Relaxed structures from a DFT study of CdTe (F-43m) with N on 3.12% of the Te sites (4.5×10²⁰ cm⁻³); periodic array of neutral dopants, at the undoped r2SCAN+rVV10 lattice

They can include metastable forms, forms that only their symmetry keeps from distorting, and reference structures, such as a clean host or a free molecule. Many lattices were held, and may come from another functional.

A doped cell (32 Cd, 1 N and 31 Te atoms), relaxed in r2SCAN on the undoped crystal's lattice:
64
Lattice="13.0339 0 0 0 13.0339 0 0 0 13.0339" pbc="T T T"
Te 1.629 1.63 1.628
Te 8.15 1.629 1.627
Te 4.875 4.875 1.63
Te 11.418 4.874 1.628
Te 1.631 8.149 1.627
Te 8.147 8.146 1.629
Te 4.876 11.419 1.629
Te 11.42 11.42 1.626
Cd 3.254 0.003 3.299
Cd 9.825 0.031 3.305
Cd 6.474 3.227 3.303
Cd 0.005 3.256 3.3
Cd 3.226 6.471 3.305
Cd 9.782 6.511 3.265
Cd 0.033 9.825 3.304
Cd 6.511 9.781 3.266
Te 8.147 4.875 4.902
Te 4.875 8.145 4.901
Te 11.418 8.15 4.9
Te 8.149 11.418 4.9
Te 11.51 1.587 4.991
Te 4.787 1.674 4.988
Te 1.673 4.786 4.991
Te 1.585 11.511 4.992
Cd 6.477 0.005 6.52
Cd 9.819 3.255 6.521
Cd 0.004 6.479 6.52
Cd 3.255 9.818 6.519
Cd 6.472 6.471 6.551
Cd 9.828 9.828 6.551
Cd 0.371 0.377 6.88
Cd 2.903 2.898 6.875
N 1.638 1.637 8.14
Te 8.147 1.63 8.146
Te 4.787 4.787 8.103
Te 1.63 8.149 8.146
Te 8.15 8.149 8.147
Te 11.515 11.514 8.099
Te 11.511 4.785 8.189
Te 4.786 11.509 8.189
Cd 2.901 0.372 9.401
Cd 0.38 2.904 9.404
Cd 9.825 6.47 9.745
Cd 6.473 9.824 9.745
Cd 9.823 0.006 9.771
Cd 6.478 3.256 9.772
Cd 3.257 6.479 9.772
Cd 0.006 9.822 9.772
Te 4.786 1.586 11.3
Te 11.517 1.679 11.294
Te 1.588 4.787 11.303
Te 1.679 11.515 11.296
Te 8.149 4.875 11.392
Te 4.877 8.15 11.391
Te 11.42 8.149 11.391
Te 8.148 11.421 11.39
Cd 0.005 0.006 12.987
Cd 6.47 0.033 12.986
Cd 9.828 3.224 12.981
Cd 3.256 3.254 12.993
Cd 0.03 6.471 12.987
Cd 6.511 6.511 13.028
Cd 3.227 9.828 12.983
Cd 9.781 9.782 13.027
